Q: What does MACE-MPA-0 (machine-learned potential) give for cubic VN (12 GPa)?
A: The atomic volume is 8.1 Å3/atom.
Measurements on VN (Fm-3m) at ambient pressure find a volume of 8.82 Å³/atom (293 K, diffraction).

Task: estimate the r2SCAN+rVV10 result for Sr$_2$LuIn$_3$O$_8$ (R$\bar{3}$m).
Answer: atomic volume 15.2 Å3/atom

Q: What does GGA-PBEsol give for MoPt (Pmma)?
A: The atomic volume is 14.9 Å3/atom.

Task: estimate the GGA-PBEsol result for PbSiGe$_2$ (Amm2).
Answer: atomic volume 26.0 Å3/atom

Task: estimate the HSE result for Zr4PbC2Se (P-6m2).
Answer: atomic volume 17.3 Å3/atom

Q: What does LDA give for GaBN$_2$ (P3m1)?
A: The atomic volume is 8.4 Å3/atom.

Q: What does GGA-PBEsol give for Sc4RuNi2Zn (R-3m)?
A: The atomic volume is 16.1 Å3/atom.

Task: estimate the rVV10 result for CH3Cl (Cmc21).
Answer: atomic volume 11.3 Å3/atom

Q: What does GGA-PBEsol give for CrB-type ScSi ((100) biaxial strain, ε = +2%)?
A: The atomic volume is 18.1 Å3/atom.

Q: What does PET-OMat-S (machine-learned potential) give for Cu$_2$SrGeS$_4$ (I$\bar{4}$2m)?
A: The atomic volume is 20.9 Å3/atom.
As measured, Cu2SrGeS4 (P32) has a volume of 20.81 Å³/atom (diffraction).

Q: What does r²SCAN give for Sr$_4$PBiSe (I4mm)?
A: The atomic volume is 37.5 Å3/atom.

Task: estimate the r2SCAN+D3(BJ) result for Hf2TiSe6 (C2/m) (-0.5% uniaxial strain along [010]).
Answer: atomic volume 24.0 Å3/atom